DFT results

1. CuGe<sub>2</sub>O<sub>6</sub>Zn in R3, rhombohedral, on the lattice of CuZnSn2O6: PBE (remark: doubtful) density of states within about 0.2 eV of the Fermi level 0.443 states/eV per atom, largest spin moment on one atom 0.619 μB
2. BiSbTe3, sheet, -0.75% uniaxial strain in its plane, at right angles to a shortest lattice vector: TPSS electron affinity 4.23 eV
3. FeO<sub>3</sub>SSc<sub>2</sub> in P-6m2, hexagonal: PBEsol volume 14.3 Å³/atom
4. Pb<sub>5</sub>S<sub>4</sub>Se<sub>2</sub>Sn in P1, triclinic, +1% biaxial strain in the (001) plane: PBEsol energy relative to the unstrained cell 2.309 meV/atom, mean in-plane stress, positive in tension 1.353 GPa
5. HfTaN2 in P-6m2, +1.5% uniaxial strain along [0001]: r2SCAN lowest optical phonon at the zone centre (negative if imaginary) 106.2 cm⁻¹
6. CNbSiTi in P4/mmm, tetragonal: PBEsol density of states within about 0.2 eV of the Fermi level 0.449 states/eV per atom, mean Fermi velocity 4.822 10⁵ m/s
7. Ir<sub>2</sub>NbO<sub>8</sub>W in Pmmm, orthorhombic: MACE-MPA-0 (machine-learned potential) volume 11.7 Å³/atom
8. Ta5V5N12 in P321: PBEsol density of states within about 0.4 eV of the Fermi level 0.329 states/eV per atom, spin polarisation near the Fermi level 49.84 %, largest spin moment on one atom 0.721 μB
9. Cl<sub>2</sub>Mg in Ibam, orthorhombic: PBE+D3(BJ) mean electron mass 0.41 m_e
10. Li3SrAlTe4 in P-43m, -1% biaxial strain in the (001) plane: PBE hole mass (harmonic mean over directions) 0.792 m_e, energy relative to the unstrained cell 1.108 meV/atom, mean in-plane stress, positive in tension -0.480 GPa
11. wurtzite FLi: PET-OMat-S (machine-learned potential) (remark: without LO-TO splitting) top optical phonon 524 cm-1; vs expt.: FLi (Fm-3m): highest zone-centre phonon 305.2 cm⁻¹
12. rutile O<sub>2</sub>Ti in P4<sub>2</sub>/mnm, tetragonal, -2% biaxial strain in the (001) plane: PBEsol lowest optical phonon at the zone centre (negative if imaginary) 91.17 cm⁻¹
13. rock-salt PbSe in Fm-3m, cubic, at 1 GPa: r2SCAN hole mass (harmonic mean over directions) 0.128 m_e, melting point 1429 K; vs expt.: PbSe (Fm-3m) at ambient pressure: hole mass 0.34 m_e (300 K); PbSe (rocksalt, Fm-3m) at ambient pressure: melting point 1062 °C
14. W3Mo3PtAg in Pmmm: r2SCAN+SOC volume 15.6 Å³/atom
15. ordered CdS<sub>0.6</sub>Se<sub>0.4</sub> in R3m, rhombohedral, -1.5% biaxial strain in the (11-20) plane, other dimensions held: PBEsol mean electron mass 0.09 m_e
16. C<sub>2</sub>NbSi in P3m1, trigonal, P3m1 order with 12% unlike pairs: PET-OMAD-S (machine-learned potential) energy relative to the P3m1 order with 25% unlike pairs -42.63 meV/atom